DFT results

cubic MnFePt6 in Fm-3m, no. 225 | SevenNet-l3i5 (machine-learned potential) | bulk modulus: 243 GPa
SnGe3Se3Te in Pm | rev-vdW-DF2 | lattice constant a: 4.429 Å | lattice constant b: 4.058 Å | lattice constant c: 11.47 Å | density: 5.649 g/cm³ | mean distance to the nearest neighbour: 2.632 Å | β of the conventional cell: 90.85 °
monoclinic Li2IrO3 in C2/m, no. 12 | HSE06@PBE | largest spin moment on one atom: 0.551 μB; vs measured: Li2IrO3 (Fddd): ordered moment = 0.47 μB (for Ir, for a moment that rotates on an ellipse, at 5.6 K, by neutron diffraction, on a powder)
Sb4Se3Te3, sheet | HSE06 | calculated smallest direct gap: 1.211 eV
orthorhombic Cu2MnSn in Cmcm, no. 63 | r2SCAN | lattice constant a: 5.692 Å | lattice constant b: 9.677 Å | lattice constant c: 4.361 Å | density: 8.317 g/cm³ | mean distance to the nearest neighbour: 2.671 Å | shortest distance from Cu to its first shell of neighbours: 2.642 Å
TaNbW2As8 in Cm, -3% biaxial strain in the (100) plane | r2SCAN | longest distance from As to its first shell of neighbours: 2.939 Å | strain normal to the (100) plane: 2.044 %
orthorhombic ordered Sn0.5Ge0.5 in Pmma, no. 51, uniaxial strain ε = +0.8% along [100] | PBEsol | energy relative to the unstrained cell: 0.321 meV/atom | uniaxial stress, positive in tension: 0.556 GPa
orthorhombic Nb2O5 in Pbam, no. 55 | revTPSS | mean electron effective mass: 1.02 m_e; vs measured: Nb2O5 (phase not stated): electron mass = 3 m_e (density-of-states)
trigonal Cr2WMoN4 in P3m1, no. 156, (0001)-plane biaxial strain: +2.4% | LDA | density of states within about 0.4 eV of the Fermi level: 0.589 states/eV per atom | energy relative to the unstrained cell: 23.95 meV/atom | mean in-plane stress, positive in tension: 17.27 GPa
Si2N2O in Cmc21, +1% uniaxial strain along [100] | PET-MAD-S 1.6 (machine-learned potential) | energy relative to the unstrained cell: 1.039 meV/atom | uniaxial stress, positive in tension: 2.817 GPa
orthorhombic MgZn2O3 in Imm2, no. 44, uniaxial strain ε = -1.2% along [001] | SevenNet-0 (machine-learned potential) | volume: 12.4 Å³/atom
YScInN3 in P3m1 | r2SCAN (remark: without LO-TO splitting) | highest zone-center phonon frequency: 604 cm-1